Calculated properties

Q: What does GGA-PBE give for Mn₃S₂Se in I4̄m2, #119 (antiferromagnetic order between adjacent (100) planes)?
A: The magnetic moment per atom is 0.00 μB/atom.

Task: estimate the GGA-PBEsol result for LiVCl4 in I41md.
Answer: magnetic moment per atom 0.33 μB/atom

Task: estimate the PBE+U result for Rb₂Sb₂Co₂O₇ in C2/m, #12.
Answer: magnetic moment per atom 0.00 μB/atom

Q: What does optB86b-vdW give for rutile molybdenum dioxide in P4₂/mnm, #136 (P = 5 GPa)?
A: The magnetic moment per atom is 0.64 μB/atom.

Task: estimate the GGA-PBEsol result for Cr₃MoO₈ in P2/m, #10 (uniaxial strain ∥ [001]: -0.8%).
Answer: magnetic moment per atom 0.59 μB/atom

Q: What does GGA-PBEsol give for CuPdCo in P3̄m1, #164 (-1.5% equibiaxial strain in (0001))?
A: The magnetic moment per atom is 0.64 μB/atom.

Q: What does GGA-PBE give for CrBaO₂ in P4/mmm, #123 (in the unit cell of SrCrO₂)?
A: The magnetic moment per atom is 0.00 μB/atom.

Task: estimate the GGA-PBE result for Sn₃Co₇Pd₂ in P3m1, #156.
Answer: magnetic moment per atom 0.79 μB/atom

Task: estimate the LDA result for CrAuC₂O₆ in R3̄, #148 (remark: doubtful).
Answer: magnetic moment per atom 0.30 μB/atom

Task: estimate the WC result for V₂WNbO₈ in Cmm2, #35 (+2.4% equibiaxial strain in (100)).
Answer: magnetic moment per atom 0.24 μB/atom

Task: estimate the GGA-PBEsol result for Mn2GeMoO7 in Cm (-3% biaxial strain in the (001) plane, other dimensions held).
Answer: magnetic moment per atom 0.91 μB/atom

Task: estimate the HSE result for NaMn2InSe4 in I-42m.
Answer: magnetic moment per atom 0.00 μB/atom

Q: What does GGA-PBEsol give for Ni₂RuCo in C2/m, #12?
A: The magnetic moment per atom is 0.59 μB/atom.

Q: What does GGA-PBE give for Mn₈Nb₆Be₁₅ in Fm3̄m, #225?
A: The magnetic moment per atom is 0.50 μB/atom.

Task: estimate the r²SCAN result for Fe₂SeTe in P6̄m2, #187.
Answer: magnetic moment per atom 1.38 μB/atom

Q: What does LDA give for nickel metavanadate in C2/m, #12?
A: The magnetic moment per atom is 0.22 μB/atom.

Task: estimate the GGA-PBE result for SnFe₂V in I4/mmm, #139.
Answer: magnetic moment per atom 0.00 μB/atom

Task: estimate the vdW-DF-C09 result for MnFe2Pd4Ni5 in Pmm2.
Answer: magnetic moment per atom 1.17 μB/atom

Q: What does r²SCAN give for SnVS₄ in P3m1, #156?
A: The magnetic moment per atom is 0.17 μB/atom.

Q: What does GGA-PBEsol give for neodymium oxysulfide in P3̄m1, #164?
A: The magnetic moment per atom is 1.20 μB/atom.

Q: What does LDA give for PdNi₃ in Pmmn, #59 (FM state)?
A: The magnetic moment per atom is 0.57 μB/atom.
Experiment gives Ni0.75Pd0.25 (alloy, Fm-3m) a saturation moment per atom of 0.59 μB.

Q: What does PBE+U give for Ni₄Li₃SbO₈ in C2/m, #12?
A: The magnetic moment per atom is 0.00 μB/atom.

Q: What does GGA-PBEsol give for Mn2TeSe in P3m1 (spins alternating (11-20) planes)?
A: The magnetic moment per atom is 0.00 μB/atom.

Task: estimate the LDA+U result for VTiO₄ in Pc, #7.
Answer: magnetic moment per atom 0.17 μB/atom